Lu4FeZn3 (space group P4/mmm, No. 123) by MS1 -> volume 19.7 Å³ per atom
GaBr2I (space group C2/m, No. 12), at p = 2 GPa by r2SCAN+D3(BJ) -> volume 32.4 Å³ per atom
ordered W0.5Mo0.5Te2 (space group Amm2, No. 38) by rev-vdW-DF2 -> volume 26.1 Å³ per atom
TaIr3 (space group R-3m, No. 166) by MACE-MPA-0 (machine-learned potential) -> volume 15.1 Å³ per atom; vs observed: TaIr3 (Pm-3m): volume = 14.70 Å³/atom (diffraction)
TiMn2Fe5 (space group I4/mmm, No. 139), at p = 2.5 GPa by MACE-MPA-0 (machine-learned potential) -> volume 11.3 Å³ per atom
Hf3ZrO8 (space group Amm2) by PBEsol -> volume 11.0 Å³ per atom
C6H8Cl4Hg2N2 (space group P-1) by HSE06+D3(BJ) -> volume 13.9 Å³ per atom; vs observed: volume = 13.95 Å³/atom (100 K, diffraction)
ordered Zn4Al0.5Ga0.5 (space group C2/m, No. 12), biaxial ε∥ = -1.5%, (001) plane by r²SCAN -> volume 14.7 Å³ per atom
Na2HCl (space group P4/mmm, No. 123) by HSE06 -> volume 19.7 Å³ per atom
VCo4Al3 (space group P4/mmm) by r²SCAN -> volume 11.5 Å³ per atom
ScPtAg2 (space group P4/mmm, No. 123) by SevenNet-0 (machine-learned potential) -> volume 17.6 Å³ per atom
LuMn6Se8 (space group Fm-3m, No. 225) by r²SCAN (remark: not the ground state) -> volume 30.9 Å³ per atom
Ta3Pd (space group Cmmm, No. 65) by PBEsol -> volume 16.8 Å³ per atom
In3Al2Sb3As2 (space group Cm), at 2 GPa by r²SCAN -> volume 28.8 Å³ per atom
Mo2W2PdPt7 (space group Pmm2, No. 25), biaxial ε∥ = +0.75%, (001) plane by PET-OMat-S (machine-learned potential) -> volume 15.5 Å³ per atom
KPtF3 (space group Pm-3m, No. 221) by PET-MAD-S 1.6 (machine-learned potential) -> volume 16.1 Å³ per atom